Computed values

## TiN, (001) plane strained biaxially by +1.5%
DFT (PBEsol) results
V/N: 9.5 Å3/atom
measured: unstrained TiN (Fm-3m): volume = 9.49 Å³/atom (diffraction)

## LiAg2In3O6 (C2/m, #12)
DFT (PBEsol) results
V/N: 14.4 Å3/atom

## AgCu2Sn2 (P-6m2, #187)
PET-MAD-S 1.6 (machine-learned potential) results
V/N: 19.4 Å3/atom

## cubic CaZrO3 (Pm-3m, #221)
r2SCAN meta-GGA results
V/N: 13.9 Å3/atom
measured: volume = 12.99 Å³/atom (diffraction)

## Na2YBiO4 (P2/m, #10), under 5 GPa
rev-vdW-DF2 results
V/N: 13.7 Å3/atom

## ordered In0.25Ga0.75N (P-4m2, #115), +2.25% uniaxial strain parallel to [100]
DFT (PBEsol) results
V/N: 12.4 Å3/atom

## BaYCuSe3 (Cmcm)
r2SCAN meta-GGA results
V/N: 25.9 Å3/atom

## WNb2Al (P4/mmm, #123)
r2SCAN meta-GGA results
V/N: 16.9 Å3/atom

## B2 FeSi
optB88-vdW results
V/N: 10.7 Å3/atom

## NbGa (Cmcm, #63), (010) plane strained biaxially by -0.5%
SevenNet-0 (machine-learned potential) results
V/N: 16.6 Å3/atom

## rhombohedral GeTe
HISS+SOC results
V/N: 27.9 Å3/atom
measured: GeTe (Fm-3m): volume = 27.16 Å³/atom (diffraction)

## BaZrN2 (I-42d, #122)
r2SCAN meta-GGA results
V/N: 19.4 Å3/atom

## Ti5AgAl4 (P4/mmm, #123)
DFT-LDA results
V/N: 15.4 Å3/atom

## chalcopyrite CuAlS2 (I-42d, #122), +1% uniaxial strain parallel to [001]
PBEsol+D3(BJ)+U results
V/N: 17.6 Å3/atom
measured: unstrained CuAlS2 (I-42d): volume = 18.57 Å³/atom (diffraction)

## Ge2N2O (Cmc21, #36), +2% uniaxial strain parallel to [010]
PET-MAD-S 1.6 (machine-learned potential) results
V/N: 14.0 Å3/atom
measured: unstrained Ge2N2O (Cmc21): volume = 13.68 Å³/atom (diffraction)

## B3P2Sb (P3m1, #156), (0001) plane strained biaxially by -0.75%
r2SCAN meta-GGA results
V/N: 13.6 Å3/atom